First-principles data

At the DFT (r2SCAN) level, NaTiHg (space group P21/m) shows a max. atomic moment of 0.85 μ_B, a saturation magnetization of 0.00 T, an unsigned degree of spin polarisation at E$_F$ of 0.00 % and an energy of the lowest non-ferromagnetic order relative to the ferromagnetic state of -26 meV per magnetic atom.

According to r²SCAN+U, TiGaSc$_2$O$_5$ (space group Cm) has a magnetization M of 0.00 μB per atom.

At the r²SCAN+U level, TiGe$_2$O$_6$ (space group P4$_2$/mnm) shows a mean atomic volume of 9.7 Å^3/atom.

According to r²SCAN+U, PtCuO$_2$ (space group Cmme) has a magnetization M of 0.00 μB per atom.

At the DFT (r2SCAN) level, InMg$_2$C (space group P3m1) shows a formation energy per atom of -0.05 eV per atom.

According to DFT (r2SCAN), Ru$_2$AuYO$_6$ (space group Cmcm) has a max. atomic moment of 0.78 μ_B, a saturation magnetization of 0.00 T, an unsigned degree of spin polarisation at E$_F$ of 0.00 % and an energy of the lowest non-ferromagnetic order relative to the ferromagnetic state of -139 meV per magnetic atom.

At the r²SCAN+U level, FePO4 (space group I-4) shows a max. atomic moment of 3.86 μ_B, a saturation magnetization of 0.00 T and an energy of the lowest non-ferromagnetic order relative to the ferromagnetic state of -15 meV per magnetic atom. In experiments on FePO4 (Pnma), the ordered moment is 4.15 μB (for Fe, at 2 K, by neutron diffraction, on a powder).

At the DFT (r2SCAN) level, Ga2B3 (space group C2/m) shows a mean atomic volume of 11.8 Å^3/atom.

At the r²SCAN+U level, Fe$_2$MnO$_4$ (space group Cmcm) shows a bulk modulus B$_0$ of 192 GPa. Experiment gives Fe2MnO4 (spinel, Fd-3m) a bulk modulus of 185 GPa.

According to DFT (r2SCAN), Ga$_3$Cr$_2$Ti$_3$O (space group P6$_3$/mcm) has a formation energy per atom of -0.96 eV per atom.

At the r²SCAN+rVV10 level, SnPb$_8$Cs$_4$ (space group I4mm) shows a formation energy per atom of -0.29 eV per atom.

At the DFT (r2SCAN) level, an Ag$_2$SiO$_3$(100) slab (space group Cmc2$_1$) shows an ionisation energy of 5.93 eV.

At the DFT (r2SCAN) level, MnVC (space group P2$_1$2$_1$2) shows a theoretical density of 6.27 g/cm^3, an energy relative to competing phases of 139 meV/atom, an E$_{coh}$ of 5.46 eV per atom and a DOS at the Fermi level of 0.62 per eV per atom.

At the r²SCAN+rVV10 level, Ge$_2$Bi$_5$ (space group Pmmn) shows a magnetization M of 0.00 μB per atom.

At the r²SCAN+rVV10 level, marcasite-type NiSe$_2$ (space group Pnnm) shows a theoretical density of 6.53 g/cm^3, an energy relative to competing phases of 8 meV/atom and an E$_{coh}$ of 3.78 eV per atom. In experiments on it, the density is 6.72 g/cm³ (kullerudite, calculated from cell, X-ray).

According to DFT (r2SCAN), Cu$_5$Si$_2$S (space group P4$_2$/m) has a theoretical density of 6.10 g/cm^3, an energy relative to competing phases of 257 meV/atom, an E$_{coh}$ of 3.92 eV per atom and a DOS at the Fermi level of 0.23 per eV per atom.

At the r²SCAN+rVV10 level, Y2PtSe4 (space group P212121) shows a calculated smallest direct gap of 0.90 eV.

At the DFT (r2SCAN) level, Mn$_4$N$_3$ (space group C2/m) shows a magnetization M of 0.00 μB per atom.

At the optB88-vdW level, Ti$_2$BaTe$_4$ (space group P2/m) shows a formation energy per atom of -0.96 eV per atom.

According to r²SCAN+rVV10, ZrErSbO5 (space group Pbcn, No. 60) (no spin) has a mean atomic volume of 13.5 Å^3/atom.

According to DFT (r2SCAN), Ba$_2$K$_2$OTe$_2$ (space group I4/mmm) has a theoretical density of 4.07 g/cm^3, an energy relative to competing phases of 55 meV/atom and an E$_{coh}$ of 3.77 eV per atom.

At the r²SCAN+U level, TiY$_3$O$_6$ (space group R$\bar{3}$) shows a formation energy per atom of -3.77 eV per atom.

According to DFT (r2SCAN), SnPdCo (space group P4/nmm) has a theoretical density of 9.54 g/cm^3, an energy relative to competing phases of 247 meV/atom, an E$_{coh}$ of 4.12 eV per atom and a DOS at the Fermi level of 0.37 per eV per atom.

At the DFT (r2SCAN) level, an AlMnN$_2$(102) slab (space group I$\bar{4}$2d) shows an E$_{surf}$ of 1.82 J/m^2.

According to r²SCAN+rVV10, GaPdS$_3$ (space group Pnnm) has a formation energy per atom of -0.56 eV per atom.

According to r²SCAN+DMFT at 600 K with a fixed double counting, In$_3$Rh$_4$Ni (space group Im$\bar{3}$m) (double counting: fixed, bands: r2scan, kelvin: 600) has a DMFT magnetic-ion character of the band-edge states (lesser of the two edge values, 0 if there is no gap or a broad band defines it) of 0.00 %.

At the DFT (r2SCAN) level, Pt$_3$ZnO$_4$ (space group Cmmm) shows a bulk modulus B$_0$ of 188 GPa.

At the DFT (r2SCAN) level, VZrTbO$_6$ (space group P2$_1$/c) shows a formation energy per atom of -3.34 eV per atom.

According to DFT (r2SCAN), NbZrN$_2$ (space group R$\bar{3}$m) has a mean atomic volume of 11.4 Å^3/atom.

At the DFT (r2SCAN) level, NbSnSrRbO$_6$ (space group F$\bar{4}$3m) shows a magnetization M of 0.00 μB per atom.

At the DFT (r2SCAN) level, a CoSe$_2$(010) slab (space group Pbca) shows a work function Φ of 4.83 eV.

According to r²SCAN+rVV10, Al$_2$SbAs (space group R3m) has a formation energy per atom of -0.38 eV per atom.